First-principles data

Au2Ga2S3Se [No. 5] by HSE06 -> volume 22 Å³ per atom
V4C3O [No. 65] by PET-OMAD-S (machine-learned potential) -> volume 9 Å³ per atom
CrPb3SeTe3 [No. 160] by r2SCAN -> volume 30 Å³ per atom
La2Rh [No. 166], (0001)-plane biaxial strain: -1.6% by LDA (remark: doubtful: it relaxed to a cell whose proportions differ from the given one's by over 8%) -> volume 28 Å³ per atom
hexagonal close-packed aluminum by PBEsol -> volume 16 Å³ per atom [experimental value: Al (Fm-3m): volume = 16.41 Å³/atom (diffraction)]
Ag2CuTaTe4 [No. 111], external pressure of 6 GPa by r2SCAN -> volume 26 Å³ per atom
SiSn [No. 15] by PBEsol -> volume 26 Å³ per atom
Sc6PtAuIn4 [No. 139] by PBEsol -> volume 21 Å³ per atom
cubic tin telluride by MACE-MPA-0 (machine-learned potential) -> volume 33 Å³ per atom [experimental value: volume = 31.11 Å³/atom (diffraction)]
LiSc2NbO6 [No. 146], (0001)-plane biaxial strain: +3% by LDA -> volume 11 Å³ per atom
D019 Fe3Sn, (0001)-plane biaxial strain: -1.2% by SCAN+rVV10 -> volume 14 Å³ per atom [experimental value: unstrained Fe3Sn (P63/mmc): volume = 13.98 Å³/atom (diffraction)]
HfIrCuAl [No. 216] by LDA -> volume 15 Å³ per atom